Calculated properties

In the lab, MgTiO3 (R-3) shows a Debye temperature of 687 K (from elastic constants, from the density and sound velocities measured by Liebermann). In the lab, MgTiO3 (ilmenite structure, R-3) shows a longitudinal speed of sound of 8.38 km/s (polycrystal) and a transverse speed of sound of 4.49 km/s (polycrystal).
Task: estimate the SevenNet-0 (machine-learned potential) result for monoclinic MgTiO$_3$ (magnesium metatitanate) (C2/m).
Answer: G$_H$ 49.34 GPa, Hill-averaged Young's modulus 128.8 GPa, VRH Poisson's ratio 0.306, polycrystalline P-wave velocity 7.261 km/s, S-wave velocity of the polycrystalline material 3.842 km/s and elastic-constant Debye temperature T$_D$ 559.4 K

Task: estimate the GFN1-xTB (tight binding) result for orthorhombic ordered Si$_{0.5}$Ge$_{0.5}$ (Pmma).
Answer: G$_H$ 39.13 GPa, Hill-averaged Young's modulus 100.5 GPa, VRH Poisson's ratio 0.284, theoretical Vickers hardness (H$_v$, empirical model) 5.909 GPa, polycrystalline P-wave velocity 5.984 km/s and S-wave velocity of the polycrystalline material 3.288 km/s

Task: estimate the MACE-MPA-0 (machine-learned potential) result for orthorhombic GeNiPt (Amm2).
Answer: G$_H$ 29.44 GPa, Hill-averaged Young's modulus 83.44 GPa, VRH Poisson's ratio 0.417, polycrystalline P-wave velocity 4.019 km/s, S-wave velocity of the polycrystalline material 1.516 km/s and elastic-constant Debye temperature T$_D$ 212.0 K

Task: estimate the PET-MAD-S 1.6 (machine-learned potential) result for orthorhombic AgSi$_4$ (Fmmm).
Answer: G$_H$ 25.97 GPa, Hill-averaged Young's modulus 71.24 GPa, highest phonon frequency at q = 0 for the cell used in the calculation 469.9 1/cm, VRH Poisson's ratio 0.372, polycrystalline P-wave velocity 5.571 km/s and S-wave velocity of the polycrystalline material 2.518 km/s